{"formula": "clinopyroxene CaCoGe₂O₆", "xc": "HSE06", "max. atomic moment [μ_B]": 2.64, "saturation magnetic polarisation Js [T]": 0.00, "min(E_non-FM) − EFM [meV per magnetic atom]": -3, "lab value": "ordered moment = 3.28 μB (for Co, 1.4 K, neutron powder diffraction)"}
{"formula": "ZrCo7Pd24", "sg": "Pm-3m", "xc": "r2SCAN", "remark": "the magnetic order is undecided", "max. atomic moment [μ_B]": 2.40, "saturation magnetic polarisation Js [T]": 0.08, "modulus of the electron spin polarization P(EF) [%]": 12, "min(E_non-FM) − EFM [meV per magnetic atom]": -20}
{"formula": "CePd₂Ga₃ intermetallic", "sg": "P6/mmm", "xc": "r2SCAN", "remark": "the magnetic order is undecided", "max. atomic moment [μ_B]": 0.90, "saturation magnetic polarisation Js [T]": 0.00, "modulus of the electron spin polarization P(EF) [%]": 0.00, "min(E_non-FM) − EFM [meV per magnetic atom]": -2}
{"formula": "tantalum iron boride TaFe₂B₂", "sg": "Pmc2₁", "xc": "r2SCAN", "max. atomic moment [μ_B]": 2.40, "saturation magnetic polarisation Js [T]": 0.00, "modulus of the electron spin polarization P(EF) [%]": 0.00, "min(E_non-FM) − EFM [meV per magnetic atom]": -19}
{"formula": "B8 C31 Cu8 N32 Rh1", "sg": "P1", "xc": "r2SCAN", "remark": "the magnetic order is undecided", "max. atomic moment [μ_B]": 0.36, "saturation magnetic polarisation Js [T]": 0.01, "min(E_non-FM) − EFM [meV per magnetic atom]": 0.0}
{"formula": "AgFe2Mo3O12", "sg": "P-1", "xc": "r²SCAN+U", "max. atomic moment [μ_B]": 4.01, "saturation magnetic polarisation Js [T]": 0.00, "min(E_non-FM) − EFM [meV per magnetic atom]": -3, "lab value": "ordered moment = 4.62 μB (triclinic, alpha-NaFe2(MoO4)3 type, for Fe, 5 K, neutron powder diffraction)"}
{"formula": "chromium zirconium oxide CrZr₁₅O₃₂", "sg": "P1", "xc": "r²SCAN0", "remark": "the magnetic order is undecided", "max. atomic moment [μ_B]": 1.87, "saturation magnetic polarisation Js [T]": 0.04}
{"formula": "Ni5O4(AsO4)2", "sg": "C2/m", "xc": "r2SCAN", "max. atomic moment [μ_B]": 1.37, "saturation magnetic polarisation Js [T]": 0.00, "modulus of the electron spin polarization P(EF) [%]": 95, "min(E_non-FM) − EFM [meV per magnetic atom]": -17}
{"formula": "yttrium cobalt germanide YCoGe", "sg": "Pnma", "xc": "r2SCAN", "max. atomic moment [μ_B]": 1.35, "saturation magnetic polarisation Js [T]": 0.00, "modulus of the electron spin polarization P(EF) [%]": 0.00, "min(E_non-FM) − EFM [meV per magnetic atom]": -67}
{"formula": "Cs2UF7", "sg": "P21/c", "xc": "r²SCAN+rVV10", "remark": "the magnetic order is undecided", "max. atomic moment [μ_B]": 0.87, "saturation magnetic polarisation Js [T]": 0.06, "min(E_non-FM) − EFM [meV per magnetic atom]": 0.0}
{"formula": "ZnCr₂O₄ (zinc chromite)", "sg": "Fd-3m", "xc": "r²SCAN+U", "max. atomic moment [μ_B]": 2.44, "saturation magnetic polarisation Js [T]": 0.00, "min(E_non-FM) − EFM [meV per magnetic atom]": -25}
{"formula": "EuHfN2", "sg": "R-3m", "xc": "r2SCAN", "max. atomic moment [μ_B]": 6.49, "saturation magnetic polarisation Js [T]": 0.00, "modulus of the electron spin polarization P(EF) [%]": 0.00, "min(E_non-FM) − EFM [meV per magnetic atom]": -20}
{"formula": "Mn3Si2Se6", "sg": "P-31c", "xc": "r²SCAN+rVV10", "max. atomic moment [μ_B]": 4.42, "saturation magnetic polarisation Js [T]": 0.24, "min(E_non-FM) − EFM [meV per magnetic atom]": -59}
{"formula": "rubidium barium strontium oxide RbBa₇Sr₈O₁₆", "sg": "C2/m", "xc": "r²SCAN0", "max. atomic moment [μ_B]": 0.25, "saturation magnetic polarisation Js [T]": 0.02}
{"formula": "D019 Mn₃Ga", "sg": "P6₃/mmc", "xc": "r2SCAN", "max. atomic moment [μ_B]": 3.76, "saturation magnetic polarisation Js [T]": 0.77, "modulus of the electron spin polarization P(EF) [%]": 5, "min(E_non-FM) − EFM [meV per magnetic atom]": -94, "lab value": "ordered moment = 2.4 μB (D0_19, for Mn); Mn3Ga (D0_19, P63/mmc): saturation magnetisation = 0.0591 T (300 K, sputtered film on Ru (0001))"}
{"formula": "Mg2NiO3", "sg": "C2/m", "xc": "r²SCAN+U", "max. atomic moment [μ_B]": 1.69, "saturation magnetic polarisation Js [T]": 0.00, "min(E_non-FM) − EFM [meV per magnetic atom]": -2}